## FeSm3O6 [No. 36]
r2SCAN+U results
remark: 4f moments left out
largest local moment: 3.74 Bohr magnetons
magnetization: 0.41 T
FM stabilisation energy against the most favourable competing order: 1 meV per magnetic atom

## HfTaCo2 [Fm-3m]
r2SCAN results
largest local moment: 1.53 Bohr magnetons
magnetization: 0.56 T
magnitude of the spin polarization at the Fermi level: 76 %

## WNbMnO6 [No. 102]
PBE results
largest local moment: 3.55 Bohr magnetons
magnetization: 0.00 T
FM stabilisation energy against the most favourable competing order: -8.8 meV per magnetic atom

## MnCa2O3 [No. 164]
r2SCAN+U results
largest local moment: 4.33 Bohr magnetons
magnetization: 0.00 T
FM stabilisation energy against the most favourable competing order: -6 meV per magnetic atom

## Fe2O5P [No. 15]
r2SCAN+U results
largest local moment: 3.93 Bohr magnetons
magnetization: 0.00 T
FM stabilisation energy against the most favourable competing order: -57 meV per magnetic atom
experimental value: Fe2O5P (Pnma): ordered moment 4.22 μB (for Fe, the larger of two iron sites, at 12.1 K)

## FeMnCa2O5 [No. 26]
r2SCAN results
largest local moment: 3.52 Bohr magnetons
magnetization: 0.00 T
FM stabilisation energy against the most favourable competing order: -189 meV per magnetic atom

## K4Cr3Br7F6 [P-6]
r2SCAN+U results
largest local moment: 2.48 Bohr magnetons
magnetization: 0.00 T
FM stabilisation energy against the most favourable competing order: -11 meV per magnetic atom

## CrLiS2 [No. 227]
r2SCAN+rVV10 results
largest local moment: 2.79 Bohr magnetons
magnetization: 0.56 T
FM stabilisation energy against the most favourable competing order: 2 meV per magnetic atom
experimental value: CrLiS2 (P-3m1): ordered moment 2.26 μB (for Cr, powder neutron diffraction)

## Bi4Ni3Gd3 [No. 220]
PBE results
largest local moment: 6.97 Bohr magnetons
magnetization: 0.35 T
magnitude of the spin polarization at the Fermi level: 7 %
FM stabilisation energy against the most favourable competing order: -6 meV per magnetic atom

## TiTlCl3 [No. 2]
r2SCAN+U results
largest local moment: 1.50 Bohr magnetons
magnetization: 0.00 T
FM stabilisation energy against the most favourable competing order: -85 meV per magnetic atom

## Fe2Rb4O3 [No. 12]
r2SCAN results
largest local moment: 2.50 Bohr magnetons

## Mn2Br3Cl [No. 164]
PBE results
largest local moment: 4.32 Bohr magnetons
magnetization: 0.37 T
FM stabilisation energy against the most favourable competing order: -63 meV per magnetic atom

## MnVF5 [C2/c]
PBE results
largest local moment: 4.08 Bohr magnetons
magnetization: 0.00 T
FM stabilisation energy against the most favourable competing order: -7 meV per magnetic atom

## NiCo2Ti [No. 63]
r2SCAN results
largest local moment: 1.52 Bohr magnetons
magnetization: 0.56 T
magnitude of the spin polarization at the Fermi level: 62 %
FM stabilisation energy against the most favourable competing order: 5 meV per magnetic atom

## Rh14B5 [No. 8]
r2SCAN results
largest local moment: 0.36 Bohr magnetons
magnetization: 0.19 T
magnitude of the spin polarization at the Fermi level: 9 %
FM stabilisation energy against the most favourable competing order: 1 meV per magnetic atom

## FeMnF6 [No. 13]
r2SCAN+U results
largest local moment: 4.03 Bohr magnetons
magnetization: 0.00 T
FM stabilisation energy against the most favourable competing order: -63 meV per magnetic atom